Computed values

compound  symmetry  system  method  remark  result  expt.
Bi4CdZnSr4  Cm  +3.6% biaxial strain in the (001) plane  MACE-MPA-0 (machine-learned potential)  -  atomic volume 36.0 Å³ per atom  -
Sn8AuAgIr2  I4/mmm  -  r²SCAN  -  ΔH_f -0.11 eV per atom  -
NiNbHf  Ima2  -  SCAN  -  D(E) averaged from about 0.2 eV below to about 0.2 eV above E_F 0.997 states/eV per atom  -
InNi2  Fd-3m  -  OFR2  -  ΔH_f -0.04 eV per atom  -
AuPO4  C2/c  -  r²SCAN  -  a-axis lattice constant 7.757 Å; b-axis length 5.673 Å; cell length c 7.752 Å; ρ 5.734 g/cc; avg. NN distance r_NN 1.616 Å; lattice parameter β (conventional cell) 97.47 degrees  -
cubic CaF2  -  -  r2SCAN+D4  -  atomic volume 13.3 Å³ per atom  volume 13.50 Å³/atom (100 K, diffraction)
Ga2Ti6As  P-62m  -  GGA-PBEsol  -  D(E) averaged from about 0.2 eV below to about 0.2 eV above E_F 0.802 states/eV per atom; VRH shear modulus G 74.35 GPa; isotropic Young's modulus in the Voigt–Reuss–Hill (VRH) scheme 188.8 GPa; stiffness matrix element C11 237.1 GPa; stiffness matrix element C12 84.04 GPa; stiffness matrix element C13 100.6 GPa  -
TaScO4  C2/m  -  r2SCAN+D3(BJ)  doubtful  orientationally averaged effective hole mass (harmonic average) 6.937 m_0  -